Benchmark for γ-Cd(OH)2

### Volume
| source | value | notes |
|---|---|---|
| r2SCAN+rVV10 | 9.8 Å³/atom | calculated |
| PET-OMAD-S (machine-learned potential) | 9.79 Å³/atom | calculated |
| DFT-LDA | 9.229 Å³/atom | calculated |
| PBE+D3(BJ) | 10.1 Å³/atom | calculated |
| r2SCAN+D3 | 9.82 Å³/atom | calculated |
| DFT (PBEsol) | 9.778 Å³/atom | calculated |
| r2SCAN+D4 | 9.86 Å³/atom | calculated |
| r2SCAN meta-GGA | 9.98 Å³/atom | calculated |
| BEEF-vdW | 10.84 Å³/atom | calculated |
| MACE-MPA-0 (machine-learned potential) | 10.49 Å³/atom | calculated |
| r2SCAN+D3(BJ)-ATM | 9.868 Å³/atom | calculated |
| SevenNet-l3i5 (machine-learned potential) | 10.46 Å³/atom | calculated |
| SevenNet-0+D3(BJ) (machine-learned potential) | 10.04 Å³/atom | calculated |
| optB86b-vdW | 10.05 Å³/atom | calculated |
| expt. | 9.85 Å³/atom | diffraction |

### Density
| source | value | notes |
|---|---|---|
| DFT (PBEsol) | 4.952 g/cm³ | calculated |
| r2SCAN+rVV10 | 4.96 g/cm³ | calculated |
| r2SCAN meta-GGA | 4.87 g/cm³ | calculated |
| r2SCAN+D4 | 4.93 g/cm³ | calculated |
| r2SCAN+D3 | 4.95 g/cm³ | calculated |
| PBE+D3(BJ) | 4.814 g/cm³ | calculated |
| expt. | 4.81 g/cm³ | γ, monoclinic Im, powder, directly measured density, not X-ray |
| expt. | 4814 kg/m³, or 4.814 g/cm³ | γ, 293 K |